DFT results

PBEsol predicts that WMnAl (space group I4mm) (remark: without LO-TO splitting) has a top optical phonon of 357 cm-1.

PBEsol predicts that orthorhombic BaCa2O3 (space group #71) has an energy of formation of -2.82 eV/atom.

N12 gives hexagonal Nb3C2P (space group #194) a density of states within about 0.4 eV of the Fermi level of 0.430 states/eV per atom.

Experimentally, ZrSi (Pnma) has a = 6.968, b = 3.778, c = 5.291 Å (diffraction, on the paper's own axes) and a density of 5.56 g/cm³ (B27 orthorhombic). r2SCAN predicts that alpha-zirconium monosilicide (space group #62) has a lattice constant a of 7.006 Å, a lattice constant b of 3.795 Å, a lattice constant c of 5.314 Å, a density of 5.609 g/cm³ and a mean distance to the nearest neighbour of 2.601 Å.

PBEsol gives SrMgSF2 (space group P4mm) a lowest optical phonon at the zone centre (negative if imaginary) of 130.5 cm⁻¹, a mean lattice thermal conductivity at 300 K of 6.811 W/(m K), a lattice thermal conductivity across the c axis at 300 K of 7.468 W/(m K), a lattice thermal conductivity along the c axis at 300 K of 5.497 W/(m K), a mean lattice thermal conductivity at 300 K with a single isotope of each element of 6.848 W/(m K) and a mean electronic relative permittivity of 3.315.

r2SCAN gives orthorhombic Pb2MgSSe2 (space group #44) (at the lattice parameters of Pb2CdSSe2) (remark: without LO-TO splitting) a top optical phonon of 205 cm-1.

PBEsol gives tetragonal HfIr2Cu (space group #139) an energy of formation of -0.47 eV/atom.

PET-OMat-S (machine-learned potential) predicts that rhombohedral ordered Ga0.5Al0.5P (space group #160) has an energy of formation of -0.52 eV/atom.

PBEsol predicts that B11 TiAu (space group #129) (under uniaxial strain of +0.8% in the [001] direction) has a lowest optical phonon at the zone centre (negative if imaginary) of 104.1 cm⁻¹.

PBEsol gives tetragonal SrAl2Te4 (space group #125) ((110) biaxial strain, ε = -2%) (remark: doubtful) a mean electronic relative permittivity of 8.168 and a long-wavelength refractive index (mean over directions) of 2.858.

r2SCAN predicts that monoclinic Ga2BNP2 (space group #8) has a lattice constant a of 11.24 Å, a lattice constant b of 3.408 Å, a lattice constant c of 4.887 Å, a density of 4.419 g/cm³, a mean distance to the nearest neighbour of 1.864 Å and a β of the conventional cell of 114.7 °.

r2SCAN+rVV10 gives trigonal Sn2ZrS3Te3 (space group #156) a lowest optical phonon at the zone centre (negative if imaginary) of 16.44 cm⁻¹.